| Compound | Symmetry | experiment | Theory | Result |
|---|---|---|---|---|
| CsLiThTe3 | No. 63 | - | hybrid DFT (HSE06) | calculated smallest valence-to-conduction band separation at the same k-point 2.36 eV; calculated Eg (with SOC) 2.05 eV; calculated direct gap Eg,dir with spin-orbit coupling included 2.17 eV |
| Na2Mo2O7 | No. 64 | - | hybrid DFT (HSE06) | calculated smallest valence-to-conduction band separation at the same k-point 4.58 eV; calculated Eg (with SOC) 4.54 eV |
| double perovskite Ba2YSbO6 | No. 225 | - | hybrid DFT (HSE06) | calculated smallest valence-to-conduction band separation at the same k-point 5.73 eV; calculated Eg (with SOC) 5.73 eV; calculated direct gap Eg,dir with spin-orbit coupling included 5.73 eV |
| NaMnBr3 | No. 40 | - | hybrid DFT (HSE06) | calculated smallest valence-to-conduction band separation at the same k-point 4.89 eV |
| TlMo3O8 | C2/m | - | hybrid DFT (HSE06) | calculated smallest valence-to-conduction band separation at the same k-point 2.40 eV |
| CsPb2PuO6 | R3 | - | hybrid DFT (HSE06) | calculated smallest valence-to-conduction band separation at the same k-point 2.48 eV |
| CrAt2 | No. 12 | - | hybrid DFT (HSE06) | calculated smallest valence-to-conduction band separation at the same k-point 2.09 eV; calculated Eg (with SOC) 1.74 eV |
| Ta2O5 | No. 10 | Ta2O5 (Amm2): band gap = 4.0 eV (powder, diffuse reflectance); Ta2O5 (phase not stated): band gap = 4.1 eV (approximate value) | DFT (r2SCAN) | calculated smallest valence-to-conduction band separation at the same k-point 3.05 eV; calculated Eg (with SOC) 2.88 eV |
| Ag2Bi2PdO6 | No. 12 | - | hybrid DFT (HSE06) | calculated smallest valence-to-conduction band separation at the same k-point 1.65 eV; calculated Eg (with SOC) 1.32 eV; calculated direct gap Eg,dir with spin-orbit coupling included 1.58 eV |
| SrCr2O4 | Pmmn | - | hybrid DFT (HSE06) | calculated smallest valence-to-conduction band separation at the same k-point 4.73 eV |
| Sr3CoTi2O9 | P-3m1 | - | r2SCAN+U | calculated smallest valence-to-conduction band separation at the same k-point 1.32 eV |
| K2Rh2NpSe6 | No. 12 | - | hybrid DFT (HSE06) | calculated smallest valence-to-conduction band separation at the same k-point 1.83 eV |
| Mn2GeSe4 | I-4 | - | hybrid DFT (HSE06) | calculated smallest valence-to-conduction band separation at the same k-point 2.16 eV |
| RaMgF4 | No. 36 | - | hybrid DFT (HSE06) | calculated smallest valence-to-conduction band separation at the same k-point 8.84 eV; calculated Eg (with SOC) 8.68 eV; calculated direct gap Eg,dir with spin-orbit coupling included 8.68 eV |
| Li3Pb2PaS6 | No. 12 | - | DFT (r2SCAN) | calculated smallest valence-to-conduction band separation at the same k-point 1.59 eV; calculated Eg (with SOC) 1.42 eV |
| In4Se3 | No. 58 | band gap = 0.64 eV (orthorhombic, direct), band gap = 0.65 eV | hybrid DFT (HSE06) | calculated smallest valence-to-conduction band separation at the same k-point 0.62 eV; calculated Eg (with SOC) 0.60 eV |